Computed values

| compound | symmetry | case | theory | remark | result | experiment |
|---|---|---|---|---|---|---|
| orthorhombic InGaTe₂ | I222, no. 23 | -4.5% (001) biaxial strain | PET-MAD-S 1.6 (machine-learned potential) | - | atomic volume 29.5 Å^3/atom | - |
| Sb₄S₃Se₃ | - | nanosheet, biaxial strain ε∥ = +1% | r²SCAN | doubtful | EA 4.59 eV | - |
| LiNbO3-type ZnGeO3 | R3c | -2% biaxial strain in the (10-10) plane | DFT-LDA | - | atomic volume 9.0 Å^3/atom | - |
| tetragonal KNbO₃ | - | - | r2SCAN+D3(BJ)-ATM | - | atomic volume 12.9 Å^3/atom | volume = 12.98 Å³/atom (diffraction) |
| rhombohedral Li₂ClI | R3̄m, no. 166 | (101̄0) in-plane biaxial strain of -3.6%, no out-of-plane cell relaxation | DFT-LDA | without LO-TO splitting | top zone-centre optical mode 382 cm-1 | - |
| SrAl2ZrO6 | P4/mmm | - | MACE-MPA-0 (machine-learned potential) | - | bulk modulus 182 GPa | - |
| rhombohedral Bi₃Sb₂Te₅ | R3̄m, no. 166 | external pressure of 6 GPa | GGA-PBEsol | - | a 4.742 Å; c 42.73 Å; D_calc 9.031 g/cm3; average distance from each atom to its closest neighbor 3.080 Å; shortest center-to-vertex distance in the Sb coordination polyhedron 3.052 Å; distance from Sb to its farthest first-shell neighbor 3.070 Å | - |
| trigonal CdSiP₂ | P3m1, no. 156 | - | r2SCAN+rVV10 | - | atomic volume 21.5 Å^3/atom | - |